Calculations on TmCsTe$_{2}$ (R-3m) with HSEsol yield a magnetic moment per atom of 0.50 Bohr magnetons per atom.
Calculations on Ru2NiAl4 (R-3m) with hybrid DFT (HSE06) yield an atomic volume of 13.9 Å^3/atom.
With DFT (LDA), we obtain for TlSbF6 (R-3m) (started as R-3m) a B$_{0}$ of 37 GPa.
With DFT (r2SCAN), we obtain for ZnCdGe$_{2}$As$_{4}$ (P1) an atomic volume of 23.9 Å^3/atom.
Calculations on MgScAlTe$_{4}$ (I-4) with DFT-PBEsol yield a directionally averaged hole effective mass (harmonic mean) of 0.992 m0.
Calculations on CoNi$_{2}$Si$_{6}$ (I4/mmm) with MS2 yield a calculated band gap of 0.00 eV.
As measured, unstrained C4H7BrINS2 (Cc) has a volume of 14.56 Å³/atom (293 K, diffraction). Calculations on C$_{4}$H$_{7}$BrINS$_{2}$ (Cc) ([100] axis strained uniaxially by -4.5%) with PET-MAD-S 1.6+D3(BJ) (machine-learned potential) yield an atomic volume of 13.7 Å^3/atom.
With DFT-PBEsol, we obtain for ytterbium(II) iodide (Pnnm) (shear strain of +5.4% between the [001] and [100] directions) an optical transition energy (median) of 6.493 eV, an energy relative to the unstrained structure of 2.604 meV per atom and a shear stress of 0.398 GPa.
With PBEsol+SOC, we obtain for V$_{2}$Cu$_{3}$Ni$_{3}$ (Pmmm) a magnetic moment per atom of 0.62 Bohr magnetons per atom.
With DFT (r2SCAN), we obtain for W$_{2}$MoCo$_{2}$Si$_{4}$ (P3m1) an atomic volume of 14.8 Å^3/atom.
With hybrid DFT (HSE06), we obtain for thortveitite (scandium disilicate) (C2/m) (5 GPa) a calculated E$_{g}$ (direct) of 6.712 eV and a directionally averaged hole effective mass (harmonic mean) of 2.750 m0.
In the lab, KTaO3 (cubic perovskite, Pm-3m) shows a Debye temperature of 594 K (from elastic constants). Calculations on potassium tantalate (Cmmm) with SevenNet-0+D3(BJ) (machine-learned potential) yield an elastic-constant Debye temperature T$_{D}$ of 429.0 K.
Calculations on Cu3BiSe4 (P-43m) with MACE-MPA-0 (machine-learned potential) yield an atomic volume of 24.0 Å^3/atom.
Calculations on C$_{10}$H$_{4}$Cl$_{2}$N$_{2}$S (P-1) (6 GPa) with mTASK yield a calculated E$_{g}$ (direct) of 1.516 eV.
With r2SCAN+D3(BJ), we obtain for C$_{7}$H$_{6}$N$_{4}$S$_{3}$ (P-1) (remark: doubtful: the cell isn't fully relaxed) a directionally averaged hole effective mass (harmonic mean) of 7.027 m0.
With rev-vdW-DF2, we obtain for PbMgSe$_{2}$ (Pmmn) an atomic volume of 29.0 Å^3/atom.
With MACE-MPA-0 (machine-learned potential), we obtain for Cs$_{2}$NaCoC$_{6}$N$_{6}$ (Fm-3m) ((001)-plane biaxial strain: +1.2%) an atomic volume of 21.3 Å^3/atom.
Calculations on FeCoPd$_{4}$Ni$_{5}$ (Cm) ((001)-plane biaxial strain: +1.5%) with DFT-PBEsol yield an atomic volume of 12.3 Å^3/atom.
With hybrid DFT (HSE06), we obtain for TaSi$_{5}$CGe$_{5}$ (P3m1) a calculated band gap of 0.00 eV.
Calculations on Sn$_{2}$TiSe$_{5}$Te (P3m1) with DFT (r2SCAN) (remark: doubtful: it includes the strain energy of another functional's geometry) yield an E$_{form}$ of -0.62 eV/atom.
Calculations on Ca4MgCdP2As2 (Cm) (+1% biaxial strain in the (001) plane, other dimensions held) with hybrid DFT (HSE06) yield a calculated E$_{g}$ (direct) of 2.025 eV, an energy relative to the unstrained structure of 1.833 meV per atom and an average in-plane normal stress (+ tensile, − compressive) of 1.290 GPa.
With hybrid DFT (HSE06), we obtain for Y$_{3}$Sc$_{3}$AsSe$_{5}$ (Cm) a calculated band gap of 0.00 eV.
With r2SCAN+rVV10, we obtain for Ni$_{4}$AgSn$_{2}$Sb (I4/mmm) an atomic volume of 16.9 Å^3/atom.
Calculations on NiGeO$_{3}$ (R-3) (R-3 ordered phase, 25% dissimilar pairs) with r2SCAN+rVV10 yield a magnetic moment per atom of 0.40 Bohr magnetons per atom.